Ti2NbN3 (space group I4/mmm) by DFT (r2SCAN) -> lattice constant a 3.047 Å, lattice constant c 12.89 Å, density 6.401 g/cm³, mean distance to the nearest neighbour 2.110 Å, shortest distance from Nb to its first shell of neighbours 2.155 Å, longest distance from Nb to its first shell of neighbours 2.184 Å
NaY2CuS4 (space group Cmcm, #63) by PET-MAD-S 1.6 (machine-learned potential) -> formation energy -1.91 eV per atom
ordered Mg0.5Cd0.5C6 (space group P6/mmm, #191), P = 20 GPa by DFT (PBE) -> density of states within about 0.4 eV of the Fermi level 0.179 states/eV per atom
β-Si3N4 (space group P63/m), -0.8% biaxial strain in the (0001) plane by DFT (r2SCAN) -> volume 10.3 Å³ per atom [experiment: unstrained Si3N4 (P63/m): volume 10.39 Å³/atom (200 K, diffraction)]
B20 cobalt monosilicide (space group P213, #198), at the lattice parameters of CoGe by DFT (PBEsol) -> lowest optical phonon at the zone centre (negative if imaginary) 124.5 cm⁻¹
VSnS2Se2 (space group P-3m1, #164), at the lattice parameters of VPtS2Se2 by WC -> calculated band gap 0.00 eV
ordered Ge0.625Si0.375 (space group P3m1, #156), under uniaxial strain of -2.4% in the [11-20] direction by DFT (PBEsol) -> lowest optical phonon at the zone centre (negative if imaginary) 51.01 cm⁻¹
Co2NiSi6 (space group I4/mmm, #139) by LAK (remark: doubtful: it includes the strain energy of another functional's geometry) -> formation energy -0.21 eV per atom